First-principles data

chalcopyrite CdSiP2, Se on the Si site, 1-in-8 replacement | DFT (LDA) | substitution energy 2.79 eV
Pd2Ag5 [C2/c, No. 15] | PET-OMat-S (machine-learned potential) | Hill-averaged shear modulus GH 33.17 GPa | Young's modulus (Voigt–Reuss–Hill average) 90.07 GPa | Poisson's ratio (Hill) 0.358 | aggregate compressional wave velocity VP 3.780 km/s | isotropic aggregate VS 1.779 km/s | Debye temperature from elastic constants 231.7 K
InAlSb2(11-20) [R3m, No. 160], 9.0 Å slab | PBEsol+D3 | ionization energy 4.67 eV
CaNi2Cu4 [I4/mmm, No. 139] | DFT-PBEsol | frequency of the lowest Γ-point optical mode (negative values denote imaginary frequencies) 111.3 cm-1
Ba2Ge2As3P [C2, No. 5] | DFT-PBEsol | Hill-averaged shear modulus GH 19.13 GPa | Young's modulus (Voigt–Reuss–Hill average) 50.26 GPa | maximum zone-centre vibrational frequency of the computational cell 357.2 cm-1 | enthalpy of mixing ΔH_mix from the I-42d end members BaGeP2 and BaGeAs2 1.591 meV atom⁻¹ | Poisson's ratio (Hill) 0.314 | aggregate compressional wave velocity VP 3.689 km/s
Ta2V2Si4As3P [I4mm] | GAM | ΔEf -0.47 eV per atom
ScNiCu [I4mm, No. 107] | DFT-PBEsol | frequency of the lowest Γ-point optical mode (negative values denote imaginary frequencies) 160.8 cm-1
NiAs-type TiSe [P63/mmc], Ni substituting for Ti, 1 in 18 | DFT-PBEsol | average DOS within approximately ±0.4 eV of the Fermi level 0.691 states/eV per atom
AgCu2VSe4 [P-42m, No. 111], neutral Ag on the vanadium site, 32-atom supercell | DFT-r2SCAN (remark: doubtful: the moment doesn't fit the electron count, so bands are partly filled on this k-mesh) | calculated largest energy gap near the Fermi level 0.607 eV | calculated energy separation between the highest filled and lowest empty states 0.000 eV
MgTaRh2 [P4/mmm, No. 123], W on the Ta site, 1-in-8 replacement | DFT-r2SCAN | substitution energy 0.57 eV
TaN [P-62m], Cr substituting for Ta (6-fold site), 16.7% Cr | DFT-r2SCAN | cell parameter a 5.171 Å | length of lattice vector c 2.877 Å | relative change in volume per atom -2.248 %
SrZrCu10 [Pmmm, No. 47], neutral Cu vacancy (site 2 of 5), 24-atom supercell | r2SCAN+rVV10 | average DOS within approximately ±0.4 eV of the Fermi level 0.520 states/eV per atom
Te(1 1 0) [Pm-3m, No. 221], 11.1 Å slab | DFT-HSE06 | calculated band-gap energy 0.00 eV [experiment: bulk Te (trigonal): band gap = 0.32 eV (low (cryogenic) temperature)]
GaBNP, neutral N vacancy in a sheet, 32-atom cell, chemical potentials of the pure elements | DFT-r2SCAN (remark: doubtful: it includes the strain energy of another functional's geometry) | formation enthalpy 3.71 eV
Al2MnWO8 [Cmmm, No. 65] | HISS | net magnetization 0.25 μB/atom
4H-ZnS [P63mc] | DFT-PBEsol | cell volume per atom 19.2 A^3/atom [experiment: volume = 19.81 Å³/atom (4-layer polytype, diffraction)]
In2SeS [P63mc] | PET-OMat-S+D3(BJ) (machine-learned potential) | cell volume per atom 27.8 A^3/atom
In2PAs [Pmn21], (100) surface, 4.2 Å film | DFT (LDA) | ionization energy 5.38 eV
Co2NiPtCu6 [Pm] | DFT-PBEsol | K0 198 GPa
Sc2Ru3In [Cmmm], (100) surface, 8.8 Å film | DFT-PBEsol | calculated band-gap energy 0.00 eV
Sr4Te3 [R-3m, No. 166] | DFT-r2SCAN | cell parameter a 4.673 Å | length of lattice vector c 46.06 Å
BaMgAuAg(11-20) [R3m, No. 160], 9.5 Å slab | optB86b-vdW | average DOS within approximately ±0.2 eV of the Fermi level 0.546 states/eV per atom
AgIn2Te3I [Cm], (010) surface, 6.7 Å film | DFT-HSE06 | calculated band-gap energy 1.21 eV
Fe6Al2GaB6 [C2/m, No. 12] | DFT-r2SCAN | calculated band-gap energy 0.00 eV
Al3Pt2 [P-3m1, No. 164] | EAM (force field) | cell volume per atom 16.4 A^3/atom
SrRuTeO6 [P312, No. 149] | mBJ | largest on-site spin moment 1.550 Bohr magnetons
HfSnPtS6, Al on the Pt site in a sheet, 1-in-4 replacement | PET-OMat-S (machine-learned potential) | substitution energy -1.18 eV
InGaAl2N4 [P-42c], neutral Ga vacancy, 32-atom cell | HLE17 | net spin magnetic moment per cell 2.991 Bohr magnetons | largest on-site spin moment 0.540 Bohr magnetons
Cd2ZnSe3 [P31m, No. 157] | DFT-HSE06 | calculated Eg (direct) 1.728 eV [experiment: Cd2ZnSe3 (alloy, P63mc): band gap = 1.99 eV (295 K, photoluminescence)]
Co2CuAl4(1 1 0) [I4/mmm, No. 139], 9.8 Å slab | DFT-PBEsol | work function Φ 4.57 eV
alpha-Cr, substitutional Ga atom, 1-in-32 replacement | DFT-PBEsol | substitution energy 0.02 eV
TaNbCo4Ga2 [P4/mmm] | PBEsol+DMFT | largest long-lived d-shell local moment in the paramagnetic state 0.506 Bohr magnetons | largest instantaneous d-electron local moment 1.694 Bohr magnetons | quasiparticle mass enhancement 1.906